Computed values

We ran LAK on Fe2CoAl in P4/mmm and found that its magnetic moment is 1.7 Bohr magnetons per atom.
We ran Vashishta (force field) on zinc blende indium phosphide (uniaxial [110] strain of -3%) (remark: without LO-TO splitting) and found that its highest Γ-point phonon frequency is 329 cm^-1. Measurements on unstrained InP (zinc blende (B3), F-43m) find a highest zone-centre phonon of 306.9 cm⁻¹ (confocal micro-Raman).
We ran GGA-PBEsol on Ga3N2Sb in P63mc, No. 186 and found that its density of states N(E) averaged over approximately EF ± 0.4 eV is 0.198 states/eV per atom.
When ZrAl in P4/mmm (+1.6% uniaxial strain along [001]) is calculated with revTPSS, the density of states N(E) averaged over approximately EF ± 0.2 eV is 0.744 states/eV per atom, the Fermi-surface average of vF is 4.919 10⁵ m/s, the energy difference ΔE with respect to the unstrained lattice is 1.694 meV/atom and the uniaxial stress σ (positive in tension) is 1.609 GPa.
We ran DFT-LDA on TaNBr in P3m1, No. 156 (at p = 4.5 GPa) and found that its calculated bandgap energy is 0.0 eV.
When Al3PAs2 in P3m1, No. 156 (+1.5% [11-20]/[0001] shear strain) is calculated with GFN1-xTB (tight binding), the energy difference ΔE with respect to the unstrained lattice is 0.398 meV/atom and the τ is 0.398 GPa.
When RuNiGe2 in P21, No. 4 (-0.8% (010) biaxial strain) is calculated with GGA-PBEsol, the distance from Ru to its farthest first-shell neighbor is 2.999 Å and the εzz (z normal to the (010) plane) is 0.930 %.
We ran LDA+SOC on ordered Si0.5Ge0.25Sn0.25 in P3m1, No. 156 (at p = 1 GPa) and found that its lowest zone-centre optic mode frequency (negative when imaginary) is 47.95 cm^-1.
When Mg6S5Te in P3m1, No. 156 is calculated with MACE-MPA-0 (machine-learned potential), the bulk modulus K is 49 GPa.
We ran r2SCAN meta-GGA on ordered Ta0.5Nb0.5N in Amm2, No. 38 (uniaxial [100] strain of -1%) and found that its volume is 11 Å³/atom.
We ran PET-MAD-S 1.6+D3(BJ) (machine-learned potential) on MoSTe in R3m (-2.4% biaxial strain in the (0001) plane) and found that its lowest zone-centre optic mode frequency (negative when imaginary) is 160.4 cm^-1.
We ran vdW-DF-cx on NbTa5IrPt in Pmm2, No. 25 (in the unit cell of NbMo5IrPt) and found that its density of states N(E) averaged over approximately EF ± 0.2 eV is 0.650 states/eV per atom.
We ran r2SCAN meta-GGA on LaZn2Pt3 in Cmmm (remark: doubtful: the k-mesh, or the interpolation on it, may be too coarse) and found that its density of states N(E) averaged over approximately EF ± 0.2 eV is 0.497 states/eV per atom.
We ran GGA-PBEsol on LiCuIn2Se4 in I-4, No. 82 (-1.5% (001) biaxial strain) and found that its volume is 25 Å³/atom.
We ran GFN1-xTB (tight binding) on In5NP3As in Cm, No. 8 (remark: without LO-TO splitting) and found that its highest Γ-point phonon frequency is 408 cm^-1.
When Mg2ZnPAs in P3m1, No. 156 is calculated with mBJ, the orientationally averaged effective hole mass (harmonic average) is 0.278 m_e.
When SrCaSn2O6 in P4/mmm is calculated with rigid-ion Morse (force field), the volume is 13 Å³/atom.
When Fe9MnPtPd in Pm, No. 6 is calculated with GGA-PBEsol, the volume is 12 Å³/atom.
We ran PET-MAD-S 1.6 (machine-learned potential) on Ir2AgCuAl12 in P3m1, No. 156 and found that its elastic stiffness coefficient c11 is 167.1 GPa, its elastic stiffness coefficient c12 is 121.1 GPa, its elastic stiffness coefficient c13 is 65.85 GPa, its elastic stiffness coefficient c33 is 170.7 GPa and its elastic stiffness coefficient c44 is 19.40 GPa.
When manganese telluride in Cmc21, No. 36 is calculated with vdW-DF2, the magnetic moment is 0.0 Bohr magnetons per atom.
We ran HSE06@PBE on HfZrO4 in P-4m2 (at 4 GPa) and found that its calculated bandgap energy is 6.3 eV.
We ran PBE+U on CaGdPtSi3 in Fmmm, No. 69 and found that its magnetic moment is 0.0 Bohr magnetons per atom.
When Rb4Pd3Ni3S8 in C2, No. 5 is calculated with r2SCAN+rVV10, the heat of formation is -0.9 eV per atom.
When zinc-blende SiGe in F-43m (at 1 GPa) is calculated with HSE06@PBE, the calculated Eg (direct) is 2.903 eV.
When In4P2AsSb in P-4m2, No. 115 is calculated with GGA-PBE, the ΔE relative to the Pmm2 configuration is 2.344 meV/atom.
We ran GGA-PBEsol on SnGeSi2O8 in Imm2 (at 15 GPa) and found that its volume is 9 Å³/atom.
We ran DFT-LDA on TiSn2S6 in P-3m1 (-1.2% biaxial strain in the (0001) plane) and found that its orientationally averaged effective hole mass (harmonic average) is 0.891 m_e.
When TaVO5 in P2/m (at 20 GPa) is calculated with HSE06 hybrid DFT, the calculated Eg (direct) is 2.342 eV.
We ran GGA-PBEsol on Li2GaAlO4 in P-3m1, No. 164 and found that its density ρ is 3.516 g/cm3, its mean nearest-neighbour (NN) spacing is 1.813 Å, its cell length a is 2.932 Å, its length of lattice vector c is 11.08 Å and its avg. NN distance at the Li site (2 neighbors) is 1.760 Å.
When wurtzite aluminum arsenide is calculated with DFT-LDA, the bulk modulus K is 76 GPa. Measurements on AlAs (cubic, F-43m) find a bulk modulus of 78 GPa.
We ran GGA-PBEsol on AlInGa4P4As2 in Cm, No. 8 (-1% (100) biaxial strain) and found that its cell length a is 6.863 Å, its cell length b is 11.74 Å, its length of lattice vector c is 6.773 Å, its density ρ is 4.482 g/cm3, its mean nearest-neighbour (NN) spacing is 2.373 Å and its shortest Al–neighbor distance in the first coordination shell is 2.376 Å.
We ran GGA-PBE on HfSiC2 in P3m1, No. 156 and found that its electron effective mass is 0.76 m_e.